Computed values

Ca2 Cu6 La1 (P6/mmm, No. 191) by r2SCAN -> field gradient Vzz (Ca) -0.71 ×10²¹ V/m², field gradient's asymmetry (Ca) 0.00, quadrupole coupling size (Ca) 0.698 MHz, highest NQR line (Ca) 0.150 MHz, field gradient Vzz (La) -6.33 ×10²¹ V/m², field gradient's asymmetry (La) 0.00
Cu1 Nb1 Ti1 (P4/nmm, No. 129) by r2SCAN -> states at the Fermi level 0.88 per eV per atom
Au2 Ga3 Pd1 (Pmc21, No. 26) by r2SCAN -> elastic constant (C44) 37.4 GPa, elastic constant (C55) 57.0 GPa, elastic constant (C66) 65.1 GPa
O3 Zn4 Zr9 (P63/mmc, No. 194) by r2SCAN -> bulk modulus 135 GPa
TiNbO4 (P-1) by r²SCAN+U -> formation energy -3.1 eV per atom
C12H8CdI2N4O (P21, No. 4) by r²SCAN+SOC -> valence spin splitting 62 meV, conduction spin splitting 0.00 meV
Ag1 Ga1 In2 Sc4 (R-3m, No. 166) by r2SCAN -> bulk modulus 79 GPa
Sc2SnAs (Cmcm) by r2SCAN -> states at the Fermi level per eV per atom of its element (Sc 3d) 0.54, states at the Fermi level per eV per atom of its element (Sn 5s) 0.006, states at the Fermi level per eV per atom of its element (Sn 5p) 0.30, states at the Fermi level per eV per atom of its element (As 4s) 0.00, states at the Fermi level per eV per atom of its element (As 4p) 0.038
Sr2MnWO6 (C2/m) by HSE06 -> sizes of the largest moments within atomic spheres (Mn) 4.21 μB; vs experimental value: Sr2MnWO6 (P21/c): ordered moment = 4.54 μB (for Mn, 2.4 K, neutron powder diffraction)
F7 K1 Yb2 (Cmmm, No. 65) by r2SCAN -> hole mass (along c) 7.1 m_e, hole mass (along b) 36 m_e, hole mass (along a) 40 m_e
Ge2 Pt7 Sn2 Y1 (I4/mmm, No. 139) by r2SCAN -> formation energy -0.6 eV per atom
Co4 Ni1 Pt1 (Pmmm, No. 47) by r2SCAN -> mean Bader basin volume (Co) 10.5 Å³, mean Bader basin volume (Ni) 11.1 Å³, mean Bader basin volume (Pt) 16.6 Å³